compound	symmetry	case	theory	remark	V/N [Å³/atom]	measured
Si₃N₄ (silicon nitride)	No. 176	under a pressure of 20 GPa, starting symmetry P63/m	GFN1-xTB (tight binding)	-	10.4	Si3N4 (P63/m) at ambient pressure: volume = 10.42 Å³/atom (diffraction)
wurtzite BeO	P63mc	-	PET-OMAD-S (machine-learned potential)	-	6.9	volume = 6.90 Å³/atom (diffraction)
Ge1 O8 Si1 Sn2	No. 10	-3% equibiaxial strain in (001)	MACE-MPA-0 (machine-learned potential)	-	10.4	-
NiCu	Pm-3m	-	MEAM (force field)	-	11.3	-
TaOS	Pmn21	at 1.5 GPa	DFT-PBEsol	-	15.1	-
SrTiO₃ (STO)	No. 74	-	PET-MAD-S 1.6 (machine-learned potential)	-	11.9	SrTiO3 (Pm-3m): volume = 11.91 Å³/atom (diffraction)
Al4 C5 Hf1 Zr1	No. 160	+0.75% equibiaxial strain in (0001)	DFT-PBEsol	-	11.9	-
C2 Mo1 Si1	No. 186	+1% equibiaxial strain in (10-10)	DFT-PBEsol	-	11.6	-
Mo1 Ta1	No. 65	-	DFT-r2SCAN	-	16.7	-
rock-salt VC	Fm-3m	-	DFT (LDA)	-	8.6	volume = 9.14 Å³/atom (diffraction)
Bi1 N1 Zr3	No. 63	-	DFT-PBE	-	19.2	-
Ca2TiTaO6	P4/mmm	-	SevenNet-0 (machine-learned potential)	-	12.5	-
V4AlC3 MAX phase	P63/mmc	-	DFT-PBE	-	10.6	-
Cu1 Hf5 Sn3	No. 193	under an applied pressure of 2 GPa	SevenNet-l3i5 (machine-learned potential)	-	20.3	-
Ag2 Cu3 Ni1 Sn2	No. 6	-	DFT-PBE	-	15.9	-
Nb1 O8 Ta1 V2	No. 71	spin-paired calculation	DFT-PBE	-	11.0	-
Ge1 Pd4 Si1	No. 26	-	DFT-PBEsol	-	14.4	-
Al2 N5 Sc2 Y1	No. 166	-	DFT-PBEsol	-	10.6	-
AlSb	F-43m	-2.4% biaxial strain in the (001) plane	DFT-PBE	-	29.5	unstrained AlSb (F-43m): volume = 28.86 Å³/atom (diffraction)
O6 Si2 Sn1	No. 5	-	rigid-ion Morse (force field)	-	14.8	-
C1 Hf2 N2 V1	No. 44	-3% equibiaxial strain in (010)	PET-OMAD-S (machine-learned potential)	not the ground state	10.2	-
Br1 In1 O3 Sn1	No. 47	+0.8% equibiaxial strain in (001)	DFT-PBEsol	-	16.0	-
Ag1 Cu1 Li1 Te2	No. 12	-	DFT-PBE	-	28.0	-
O6 Sr2 Ti1 Zr1	No. 87	ε_[001] = +1%, uniaxial	PET-MAD-S 1.6 (machine-learned potential)	-	12.9	-
Cd2 Mg1 S3	No. 186	+1% equibiaxial strain in (10-10)	DFT-PBE	-	25.3	-
TiIrCo2Si4	Pm	-	DFT-PBEsol	-	12.4	-
As1 Ga1 In1 Sb1	No. 25	-	DFT-r2SCAN	-	28.7	-
Ge4 Si1	No. 74	-1.5% equibiaxial strain in (001)	Tersoff (force field)	-	21.7	-
RbLaZr2O6	P4/mmm	-	RPBE	-	14.8	-
Pb₅Zr₃Ti₂O₁₅ (PZT 60/40)	No. 8	ε_[100] = +1%, uniaxial	PET-OMAD-S (machine-learned potential)	-	13.6	-
GeBi2Te4	R3m	+3% biaxial strain in the (0001) plane	rVV10	-	35.1	unstrained GeBi2Te4 (R-3m): volume = 29.61 Å³/atom (diffraction)
Ge1 Hf1 O6 Zr1	No. 156	-	MACE-MPA-0 (machine-learned potential)	-	10.5	-